Computed values

- strontium hafnium oxide (SrHfO₃) [P4/mbm], uniaxial strain ∥ [110]: +1.5%: LDA theoretical band gap 3.57 eV; vs measured: unstrained SrHfO3 (cubic perovskite, Pm-3m): band gap 6.1 eV
- theta-TaN [P6̄m2], biaxial ε_∥ = -1%, (0001) plane: PBE volume 10.6 Å³ per atom; vs measured: unstrained TaN (P-6m2): volume 10.78 Å³/atom (diffraction)
- ordered Zr₀.₂₅Ti₀.₇₅O₂ [P2/m], biaxial ε_∥ = -1%, (010) plane: PBEsol (remark: without LO-TO splitting) highest zone-center phonon 808 cm⁻¹
- PtPd2Ni3Si3 [Amm2], +1.12% shear strain between [010] and [001]: PBE mean distance to the nearest neighbour 2.372 Å, shortest distance from Pd to its first shell of neighbours 2.446 Å, longest distance from Pd to its first shell of neighbours 2.784 Å